First-principles data

1. CaAg₄ZnGa₂ (space group R-3m): DFT (r2SCAN) near-Fermi-level density of states (DOS, window half-width ≈ 0.2 eV) 0.315 states/eV per atom
2. MgVO₂ (space group I4₁/amd), Na(Mg) defect, 1 in 8: DFT (r2SCAN) (remark: doubtful) cell spin magnetic moment 0.447 μB, maximum local spin moment 2.256 μB
3. CaRhSi (space group P4/nmm), Ni substituting for Si, 1 in 8: BEEF-vdW near-Fermi-level density of states (DOS, window half-width ≈ 0.4 eV) 0.503 states/eV per atom
4. Co₃PtNi₂ (space group P3m1), (11-20) facet, 5.1 Å film: DFT (r2SCAN) workfunction 4.57 eV
5. Co₃CuAl₄ (space group P4/mmm), Cd(Al) defect (13-fold site), 1 in 16: DFT (r2SCAN) substitution energy 1.73 eV
6. Pt2Co4Ni3IrAl10 (space group Cm): MACE-MPA-0 (machine-learned potential) formation energy -0.70 eV atom⁻¹
7. Z phase (NbCrN): r²SCAN+rVV10 V/N 11.0 Å^3/atom; vs experiment: volume = 11.36 Å³/atom (diffraction)
8. CoAl₂Si₂ (space group C2/m): DFT (LDA) near-Fermi-level density of states (DOS, window half-width ≈ 0.2 eV) 0.293 states/eV per atom
9. TaNb₂CN₂ (space group P3m1), neutral V(C) defect (site 1 of 2), 48-atom cell: r²SCAN+SOC near-Fermi-level density of states (DOS, window half-width ≈ 0.4 eV) 0.310 states/eV per atom
10. MgCu₂GeSe₄ (space group I-42m): hybrid DFT (HSE06) lattice parameter along the a axis 5.741 Å, unit-cell parameter c 11.12 Å, density 4.894 g/cm^3, mean distance to the closest neighbouring atom 2.424 Å, shortest nearest-neighbor distance 2.385 Å
11. Ni₃In (space group P6₃/mmc), Al(In) defect, 1 in 6: HSE03 (remark: doubtful) cell spin magnetic moment 10.39 μB
12. Bi₃InTe₆ (space group Cmc2₁): DFT (PBEsol) V/N 34.4 Å^3/atom
13. MgAg₂SnSe₄ (space group I-4): DFT (r2SCAN) lattice parameter along the a axis 6.109 Å, unit-cell parameter c 11.75 Å
14. Ru₂PtNiAl₄ (space group P4mm): DFT (r2SCAN) near-Fermi-level density of states (DOS, window half-width ≈ 0.4 eV) 0.398 states/eV per atom
15. Y₃CuAl₃Ge₂ (space group P-62m), (10-10) facet, 12.0 Å film: DFT (LDA) workfunction 3.23 eV
16. PtNi5Al6 (space group Cmmm), (010) surface, 18.5 Å film: MGGAC near-Fermi-level density of states (DOS, window half-width ≈ 0.2 eV) 0.427 states/eV per atom